HSE06 gives ordered Zr0.5Ti0.5O2 [P-4m2] a calculated E_gap of 3.90 eV. Measurements on Zr0.5Ti0.5O2 (alloy, Pbcn) find a band gap of 3.65 eV (diffuse reflectance at room temperature).
GGA-PBE predicts that Sn2SSe [R-3m] (on the lattice of Ge2SSe) has a Voigt–Reuss–Hill shear modulus of 31.79 GPa, a Young's modulus (Voigt–Reuss–Hill average) of 87.07 GPa, an elastic constant C11 of 156.4 GPa, an elastic constant C12 of 71.72 GPa, an elastic constant C13 of 106.7 GPa and an elastic constant C33 of 116.4 GPa.
AM05 predicts that fcc titanium has a total density of states (TDOS) at EF of 1.637 states/eV per atom and a mean magnitude of the group velocity on the Fermi surface of 3.611 10⁵ m/s.
PET-OMat-S (machine-learned potential) gives ordered Ga0.5Al0.5As [P3m1] a formation energy per atom of -0.40 eV atom⁻¹.